Calculations on Sc3GaO6 in R32 (R32 configuration, 50% heteroatomic pairs) with GGA-PBE yield a volume of 11.5 Å³/atom.
With MACE-MPA-0 (machine-learned potential), we obtain for ordered AgCl0.8Br0.2 in C2/m ((001) biaxial strain, ε = +1.5%) a volume of 23.0 Å³/atom.
With GGA-PBE, we obtain for BaPbH6 in R-3m (at 8 gigapascals) a volume of 11.7 Å³/atom.
Calculations on NiAuSn8 in C222 ((001) biaxial strain, ε = +1%) with GGA-PBEsol yield a volume of 23.8 Å³/atom.
With SevenNet-l3i5 (machine-learned potential), we obtain for In3P2Sb in I-4m2 (at 1.5 gigapascals) a volume of 28.8 Å³/atom.
Calculations on C15b MgCu4Sn (-2% [110] uniaxial strain) with GGA-PBEsol yield a volume of 14.0 Å³/atom.
With GGA-PBE, we obtain for W2SO9 in Cmmm a volume of 13.4 Å³/atom.
Calculations on Sr2BiNbO6 in P4/mmm with GGA-PBEsol yield a volume of 15.4 Å³/atom.
Calculations on cobalt monoaluminide in R-3m with SevenNet-0 (machine-learned potential) yield a volume of 12.8 Å³/atom.
With Stillinger-Weber (force field), we obtain for Cd5ZnSSe5 in Pm (+3.6% [010] uniaxial strain) a volume of 26.7 Å³/atom.
With optB88-vdW, we obtain for Pb3SnS4 in P4/mmm (+2.4% biaxial strain in the (110) plane) a volume of 27.6 Å³/atom.
Calculations on Cs2Ge2Br3I3 in Cm with PET-OMat-S (machine-learned potential) yield a volume of 43.1 Å³/atom.
With GGA-PBEsol, we obtain for LiNbO3-type TiMnO3 (remark: not the ground state) a volume of 10.5 Å³/atom. Experimentally, TiMnO3 (R-3) has a volume of 10.89 Å³/atom (diffraction).
Calculations on ordered InP0.2As0.8 in I-4m2 with GFN1-xTB (tight binding) yield a volume of 27.8 Å³/atom.
With r²SCAN, we obtain for NbW3Mo2 in Amm2 (+1.5% [010] uniaxial strain) a volume of 16.3 Å³/atom.
Calculations on ordered Hf0.5Zr0.5N in P-6m2 with PET-OMat-S (machine-learned potential) yield a volume of 11.9 Å³/atom.
With GGA-PBEsol, we obtain for Ca2ScMnBi4 in P-4m2 a volume of 27.6 Å³/atom.
Calculations on Pb4SnSe5 in I4/mmm with GGA-PBEsol yield a volume of 28.0 Å³/atom.
Calculations on HgCd3S3Se in P3m1 with GGA-PBEsol yield a volume of 25.8 Å³/atom.
Calculations on GeSb2S4 in R3m (at 3 GPa) with rVV10 yield a volume of 22.7 Å³/atom.
Calculations on MgPb in R-3m with PET-OMAD-S (machine-learned potential) yield a volume of 25.5 Å³/atom.
Calculations on Pb2HfTiO6 in P4/mmm with GGA-PBEsol yield a volume of 13.0 Å³/atom.
Calculations on CaCd2ZnO4 in Pm with LDA yield a volume of 14.7 Å³/atom.
With GGA-PBE, we obtain for Sn2GeSeTe2 in P3m1 a volume of 30.4 Å³/atom.